Calculated properties

orthorhombic MgHfFe2Pt2 in Imm2, no. 44 by MACE-MPA-0 (machine-learned potential) → lowest optical phonon at the zone centre (negative if imaginary) 42.17 cm⁻¹
trigonal S in P3_221, no. 154, under 3 GPa pressure by PBE+D3(BJ) → lowest optical phonon at the zone centre (negative if imaginary) 186.9 cm⁻¹, mean electronic relative permittivity 8.790, long-wavelength refractive index (mean over directions) 2.965; vs expt.: S (α, orthorhombic, Fddd) at ambient pressure: refractive index = 2.0377 (at 589 nm, orthorhombic)
rhombohedral GaAlAs2 in R3m, no. 160, at the lattice parameters of GaAlP2 by DFT-PBE → lowest optical phonon at the zone centre (negative if imaginary) 49.54 cm⁻¹
hexagonal GeSi3 in P-6m2, no. 187, -0.75% isotropic strain within the (11-20) plane by DFT-PBEsol → lowest optical phonon at the zone centre (negative if imaginary) 62.60 cm⁻¹
beta-Si3N4 by DFT-PBE → lowest optical phonon at the zone centre (negative if imaginary) 176.6 cm⁻¹, mean electronic relative permittivity 4.272, long-wavelength refractive index (mean over directions) 2.067, birefringence (extraordinary less ordinary index) 0.020; vs expt.: electronic permittivity = 4, refractive index = 2.02 (β, single crystal, at 589 nm, in the basal plane, immersion)
wurtzite InSb, (11-20) biaxial strain, ε_∥ = +1%, ε_⊥ = 0 by revPBE+D3(BJ) → lowest optical phonon at the zone centre (negative if imaginary) 23.89 cm⁻¹
Ru2CO in P-6m2 by MACE-MPA-0 (machine-learned potential) → lowest optical phonon at the zone centre (negative if imaginary) -28.32 cm⁻¹
trigonal VS2 in P-3m1, no. 164 by DFT (LDA) → lowest optical phonon at the zone centre (negative if imaginary) 260.3 cm⁻¹
tetragonal La2ScTiO6 in P4/mmm, no. 123 by MACE-MPA-0 (machine-learned potential) → lowest optical phonon at the zone centre (negative if imaginary) -113.9 cm⁻¹
BiTeI, 2D slab, -1% equibiaxial in-plane strain by MACE-MPA-0 (machine-learned potential) → lowest optical phonon at the zone centre (negative if imaginary) 65.15 cm⁻¹
hexagonal PtAu in P-6m2, no. 187 by revPBE → lowest optical phonon at the zone centre (negative if imaginary) 34.08 cm⁻¹
tetragonal TiCoPtAl in P4mm, no. 99 by SevenNet-l3i5 (machine-learned potential) → lowest optical phonon at the zone centre (negative if imaginary) 94.06 cm⁻¹